W3MoCo2 [Fmm2] | r2SCAN | bulk resistivity at room temperature 73.4 μΩ cm
Hg2GePbBi4 [I-4] | LDA | density of states within about 0.2 eV of the Fermi energy 0.250 states/eV per atom
triclinic C5H3ClN2O2 [P1], external pressure of 2 GPa | LDA | calculated lowest direct bandgap 2.275 eV
monoclinic Mg4PAsI2 [P2/m] | HSE06 (remark: doubtful) | electron band mass 0.26 m_e
Na2YBiTe3Se [Pm] | LDA | calculated energy gap 1.42 eV
orthorhombic LaScO3 [Pnma], +2.4% uniaxial strain along [010], other dimensions held | LDA | calculated energy gap 4.01 eV; vs measured: unstrained LaScO3 (Pnma): band gap 6.0 eV (onset of optical conductivity)
tetragonal ZnAgAu2 [P4/mmm], external pressure of 6 GPa | PBEsol | lowest Γ-point phonon frequency excluding acoustic modes (imaginary reported as negative) 73.26 cm^-1
Ta2Ti4C3N3 [P3m1] | MACE-MPA-0 (machine-learned potential) | bulk modulus 262 GPa